{"compound": "MgIrZn", "space_group": "Amm2", "method": "PBEsol", "frequency of the lowest Γ-point optical mode (negative values denote imaginary frequencies) [cm⁻¹]": 74.61, "electron-phonon mass enhancement parameter λ": 0.188, "conduction-electron mean free path at room temperature [nm]": 17.69}
{"compound": "Zr₂CN", "space_group": "I4₁/amd", "method": "BEEF-vdW", "electronic DOS in a window of about ±0.2 eV centered on the Fermi energy [states/eV per atom]": 0.245}
{"compound": "BaTlO₆I", "space_group": "P312", "method": "PBEsol", "formation energy [eV atom⁻¹]": -1.2}
{"compound": "TaPt5", "space_group": "Cmmm", "system": "at 4 GPa", "method": "r²SCAN", "maximum first-shell bond length around tantalum [angstrom]": 2.794, "relative volume change [%]": -1.427}
{"compound": "TiNb2", "space_group": "Cmmm", "method": "LDA (VWN)", "electronic DOS in a window of about ±0.2 eV centered on the Fermi energy [states/eV per atom]": 1.650}
{"compound": "HfNbSiN", "space_group": "R3m", "method": "LDA", "cell volume per atom [Å^3/atom]": 14}
{"compound": "HgZnSTe", "space_group": "I212121", "method": "PBEsol", "frequency of the lowest Γ-point optical mode (negative values denote imaginary frequencies) [cm⁻¹]": 34.56, "directionally averaged lattice thermal conductivity κ_L at room temperature [W/(m K)]": 1.787, "average κ_L at room temperature (isotopically pure) [W/(m K)]": 1.803}
{"compound": "BaNi₃Li₂", "space_group": "P6/mmm", "system": "on the lattice of BaNi3Zn2", "method": "rev-vdW-DF2", "net spin moment [Bohr magnetons per atom]": 0.0}
{"compound": "FeCN₂", "space_group": "R3̄m", "method": "AM05", "electronic DOS in a window of about ±0.4 eV centered on the Fermi energy [states/eV per atom]": 0.504, "largest on-site spin moment [μB]": 3.323}
{"compound": "ordered Zn₀.₅Hg₀.₅Te", "space_group": "P3m1", "system": "+3% biaxial strain in the (11-20) plane", "method": "r2SCAN+SOC", "cell volume per atom [Å^3/atom]": 33}
{"compound": "ordered Mo₀.₂₅W₀.₇₅Te₂", "space_group": "P6̄m2", "method": "r2SCAN+rVV10", "cell volume per atom [Å^3/atom]": 28}
{"compound": "Zr₃SiC", "space_group": "Pm3̄m", "method": "r²SCAN", "cell volume per atom [Å^3/atom]": 18}
{"compound": "ordered InSn₀.₂₅Ge₀.₇₅Bi", "space_group": "Cm", "method": "PBEsol", "remark": "doubtful: the cell and its end members may not have kept one structure", "mixing energy relative to InSnBi and InGeBi in the I4mm structure [meV per atom]": 5.184}
{"compound": "half-Heusler NaCdAs", "method": "LDA", "formation energy [eV atom⁻¹]": -0.3}
{"compound": "Ba3Lu4O9", "space_group": "R3", "system": "+0.75% uniaxial strain along [1-100]", "method": "r²SCAN", "cell length a [angstrom]": 6.029, "lattice constant c [angstrom]": 24.84, "volumetric mass density [g/cm^3]": 8.045, "nearest-neighbor distance averaged over all atoms [angstrom]": 2.272, "minimum first-shell coordination distance d_min of Ba [angstrom]": 2.690, "maximum first-shell bond length around barium [angstrom]": 2.765, "lab value": "unstrained Ba3Lu4O9 (R3): a = 6.03, c = 24.753 Å (diffraction)"}
{"compound": "LaNiCu2", "space_group": "R3m", "method": "PET-OMat-S (machine-learned potential)", "second-order elastic constant C44 [GPa]": 16.59, "ν_VRH": 0.352, "longitudinal wave speed c_L in a polycrystal [km/s]": 3.908, "v_t (polycrystal) [km/s]": 1.866, "θ_D from the mean sound velocity [K]": 237.7}
{"compound": "In₃Ga₃Sb₂As₃P", "space_group": "Cm", "method": "PET-MAD-S 1.6 (machine-learned potential)", "formation energy [eV atom⁻¹]": -0.3}
{"compound": "BaCaZnTe₃", "space_group": "Cmcm", "system": "+6.75% shear strain between [001] and [100]", "method": "r²SCAN", "remark": "without LO-TO splitting", "highest-frequency Γ mode without LO–TO splitting [cm⁻¹]": 204}
{"compound": "IrCuAl2", "space_group": "P63mc", "method": "r²SCAN", "cell length a [angstrom]": 4.157, "lattice constant c [angstrom]": 7.764, "volumetric mass density [g/cm^3]": 8.854, "nearest-neighbor distance averaged over all atoms [angstrom]": 2.497}
{"compound": "LaRuAsO", "space_group": "P4/nmm", "method": "PBEsol", "remark": "without LO-TO splitting", "highest-frequency Γ mode without LO–TO splitting [cm⁻¹]": 419}
{"compound": "ordered Sc₀.₂₅Ga₀.₂₅Al₀.₅N", "space_group": "P4mm", "method": "MS0", "formation energy [eV atom⁻¹]": -1.1}
{"compound": "Zn2As2O7", "space_group": "C2/m", "system": "at 15 GPa", "method": "r²SCAN", "computed direct band gap [eV]": 3.729}
{"compound": "Ba₂SrCl₆", "space_group": "P6̄2m", "system": "+4.5% shear strain between [1-100] and [0001]", "method": "EV93", "computed bandgap energy [eV]": 5.0}
{"compound": "Cu2SnSb", "space_group": "R-3m", "method": "LDA", "cell volume per atom [Å^3/atom]": 19}
{"compound": "FePb₂", "space_group": "I4/mcm", "method": "HSE06", "remark": "doubtful", "bulk modulus [GPa]": 52}
{"compound": "Sr2BiBr2", "space_group": "I4/mmm", "method": "r²SCAN", "remark": "doubtful", "electronic DOS in a window of about ±0.2 eV centered on the Fermi energy [states/eV per atom]": 0.483}
{"compound": "Cs2RbIrH6", "space_group": "Fm-3m", "method": "LDA", "cell volume per atom [Å^3/atom]": 16}
{"compound": "ordered Mg₀.₂Cd₀.₈S", "space_group": "I4̄", "method": "PBEsol+D3(BJ)", "computed bandgap energy [eV]": 1.4}
{"compound": "ZnSnBi₂", "space_group": "I4̄2d", "system": "+1.5% uniaxial strain along [001]", "method": "HSE06", "cell volume per atom [Å^3/atom]": 35}
{"compound": "ordered Mg₀.₅Zn₁.₅SiS₄", "space_group": "R3̄m", "method": "PET-OMat-S (machine-learned potential)", "v_t (polycrystal) [km/s]": 3.185, "θ_D from the mean sound velocity [K]": 401.1}
{"compound": "Mg₂Cd₅S₇", "space_group": "R3m", "method": "PBEsol", "remark": "without LO-TO splitting", "highest-frequency Γ mode without LO–TO splitting [cm⁻¹]": 382}
{"compound": "BeO", "space_group": "F-43m", "system": "-3% biaxial strain in the (001) plane", "method": "Tersoff (force field)", "cell volume per atom [Å^3/atom]": 7, "lab value": "unstrained BeO (P63mc): volume = 6.90 Å³/atom (diffraction)"}